Simulation summary

Crystal; Symmetry; Method; Calculated band gap [eV]; experiment
LiAl3Sb2Te2; P-4m2; r²SCAN+rVV10; 1.71; -
BaPbHgF6; P-6; PBE0; 5.24; -
calcite-type aluminum orthoborate; -; evGW0; 9.77; -
WRe5B2; Amm2; r2SCAN meta-GGA; 0.00; -
Mg3SbAs; P63mc; HSE06+D3; 2.05; -
MnSe; P63mc; HSE06 hybrid DFT; 3.33; MnSe (P63mc): band gap = 3.5 eV (nanostructure, optical gap)
Ar4CsKTe; R3m; HSE06 hybrid DFT; 2.30; -
strontium metaniobate; Pmm2; HSE06 hybrid DFT; 3.26; SrNb2O6 (P21/c): band gap = 4.18 eV (powder, UV-vis diffuse reflectance absorption edge)
NaRhTe2; R-3m; HSE06 hybrid DFT; 0.72; -
CsSnIO6; Imma; r2SCAN meta-GGA; 1.24; -
Rb3AsF6; C2/m; r2SCAN meta-GGA; 5.06; -
Cs2At5Cl; P21/m; r²SCAN+rVV10; 1.70; -